DFT results

Calculations on orthorhombic NaH2N (+1.5% uniaxial strain along [001]) with GGA-PBE yield an effective mass of electrons of 0.44 m₀.
With GGA-PBEsol, we obtain for SrZn3O4 (space group No. 166) a hole effective mass m_h* harmonically averaged over directions of 0.985 m₀.
With GGA-PBEsol, we obtain for NiMn (space group No. 166) (remark: doubtful) a formation energy of 0.07 eV/atom.
With GGA-PBE, we obtain for CsBa2AsCl2 (space group No. 187) (remark: doubtful) a hole effective mass m_h* harmonically averaged over directions of 1.365 m₀.
Calculations on L10 NiFe (space group No. 123) (-0.5% biaxial strain in the (001) plane) with r²SCAN yield a DOS within ~0.2 eV of E_F of 0.602 states/eV per atom, a mean carrier speed at the Fermi energy of 5.035 10⁵ m/s, a spin polarization near E_F of -51.84 %, a maximum atom-resolved spin moment of 2.896 Bohr magnetons, an energy difference ΔE with respect to the unstrained lattice of 0.317 meV/atom and a mean biaxial stress (tension positive) of -1.169 GPa. In the lab, unstrained Fe0.5Ni0.5 (alloy, Fm-3m) shows an ordered moment of 2.6 μB (for Fe, neutron diffraction and magnetometry).
Calculations on rhombohedral LiNbO3 (space group No. 161) with WC yield a cell volume per atom of 10.6 Å³/atom. Experimentally, it has a volume of 10.62 Å³/atom (293 K, diffraction).
Calculations on PtPdNiSi (space group No. 26) with PET-OMat-S (machine-learned potential) yield a formation energy of -0.36 eV/atom.
With GGA-PBEsol, we obtain for In2CrO6 (space group P-31m) (+3% uniaxial strain along [0001], other dimensions held) an energy difference ΔE with respect to the unstrained lattice of 7.656 meV/atom and a stress along the uniaxial loading direction (positive for tension) of 7.687 GPa.
Calculations on a 2D sheet of Hf3Se5Te (+2.4% biaxial strain in its plane) with PW91 yield a computed band-gap energy of 0.54 eV.
Calculations on Hf2ZrVSe8 (space group No. 164) (-1% biaxial strain in the (0001) plane) with PBE+D3(BJ) yield a unit cell dimension a of 3.613 Å, a unit cell dimension c of 23.95 Å, a volumetric mass density of 6.936 g/cm^3, an average nearest-neighbor distance of 2.624 Å, a distance from selenium to the closest atom in its first coordination shell of 2.535 Å and a d_max from Se to its first coordination shell of 2.663 Å.
Calculations on SiGeO4 (space group No. 4) (-1.5% biaxial strain in the (001) plane) with RPBE yield an effective mass of electrons of 0.56 m₀.
With GGA-PBE, we obtain for InAlPAs (space group No. 25) (+1.5% biaxial strain in the (001) plane) a unit cell dimension a of 4.167 Å, a b lattice parameter of 4.196 Å, a unit cell dimension c of 5.751 Å, a volumetric mass density of 4.091 g/cm^3, an average nearest-neighbor distance of 2.489 Å and a distance from arsenic to the closest atom in its first coordination shell of 2.498 Å.
Calculations on CoPtSi2 (space group No. 25) with PET-OMat-S (machine-learned potential) yield a G_VRH of 66.49 GPa, an E_Hill of 178.7 GPa and a ν (Hill average) of 0.344.
With LDA, we obtain for ScAl4GaN6 (space group P3m1) a bulk elastic modulus of 196 GPa.
Calculations on CaMg2Sb2 (space group P-3m1) (+2.4% uniaxial strain along [1-100]) with PBE0@PBE yield a computed band-gap energy of 1.85 eV.
With GGA-PBEsol, we obtain for YSc2AlN4 (space group P2/m) a bulk elastic modulus of 201 GPa.
With GGA-PBE, we obtain for a 2D sheet of SnGeSe2 (-1% uniaxial strain along a shortest lattice vector) a unit cell dimension a of 4.067 Å, a b lattice parameter of 4.472 Å, an average nearest-neighbor distance of 2.624 Å, a geometric thickness (center to center of the outermost atoms) of 2.692 Å, a distance from germanium to the closest atom in its first coordination shell of 2.551 Å and a d_max from Ge to its first coordination shell of 2.675 Å.
Calculations on Y3NbO7 (space group No. 65) (at 5 GPa) with HSE06@PBE yield a computed band-gap energy of 4.73 eV.
With GGA-PBEsol, we obtain for InCo3BiS2 (space group No. 166) (-1.5% biaxial strain in the (0001) plane) a net spin moment of 0.11 μ_B/atom.
With GGA-PBEsol, we obtain for PtCoGeSi (space group No. 6) a cell volume per atom of 13.8 Å³/atom.
Calculations on TlGaPAs (space group No. 25) (+0.75% biaxial strain in the (001) plane) with mBJ yield a computed band-gap energy of 0.23 eV.
With GGA-PBE, we obtain for Ni6InAs (space group No. 123) a unit cell dimension a of 3.671 Å, a unit cell dimension c of 7.306 Å, a volumetric mass density of 9.137 g/cm^3, an average nearest-neighbor distance of 2.530 Å, a distance from indium to the closest atom in its first coordination shell of 2.596 Å and a d_max from In to its first coordination shell of 2.674 Å.
With PET-MAD-S 1.6 (machine-learned potential), we obtain for WRu3O8 (space group No. 47) a G_VRH of 94.73 GPa, an E_Hill of 251.6 GPa, a ν (Hill average) of 0.328, a polycrystalline longitudinal sound velocity of 6.812 km s⁻¹, an isotropic aggregate V_S of 3.446 km s⁻¹ and a θ_D from the mean sound velocity of 522.4 K.
With r²SCAN, we obtain for TiMo2Si2C5 (space group No. 160) a DOS within ~0.2 eV of E_F of 0.413 states/eV per atom.